Calculated properties

monoclinic LuY2LaO6 (Pm) | HSE06@PBE | calculated minimum direct energy gap: 5.957 eV
TeO2 (P43212) | revTPSS | average volume per atom: 14.7 Å^3/atom; vs measured: volume 14.70 Å³/atom (diffraction)